Calculated properties

Crystal & Symmetry & Case & Theory & Result & experiment \\
\hline
orthorhombic FeVO$_4$ (iron orthovanadate) & #65 & - & LAK & density of states within about 0.2 eV of the Fermi energy 0.360 states/eV per atom; spin polarization near E$_F$ -18.43 %; maximum spin magnetic moment on a single atom 1.599 μ_B & FeVO4 (P-1): ordered moment = 4.51 μB (for Fe, the largest of three sites, along the ellipse's major axis, at 2 K, by neutron diffraction) \\
orthorhombic CuCoPtNi & #47 & - & GGA-PBE & ΔE$_f$ 0.0 eV atom⁻¹ & - \\
PbSiGe2 & Ima2 & Ima2 order & GGA-PBEsol & ΔE$_f$ 0.2 eV atom⁻¹ & - \\
trigonal PbSn$_2$SSe$_2$ & #164 & -2.4% (11$\bar{2}$0) biaxial strain & GGA-PBEsol & computed bandgap 0.0 eV & - \\
ottemannite ditin trisulfide & #62 & +2% (010) biaxial strain & r²SCAN & harmonic average of the effective mass of holes over crystal directions 0.785 mₑ & - \\
rhombohedral BaAl$_2$ZrO$_6$ & #155 & - & RPBE & computed minimum direct band gap 3.126 eV & - \\
orthorhombic Ag$_2$Cu$_2$OS & #35 & -1% uniaxial strain parallel to [100] & GGA-PBE & electron effective mass 0.59 mₑ & - \\
half-Heusler ScPtSb & - & - & GGA-PBE & cell volume per atom 22 Å³ per atom & - \\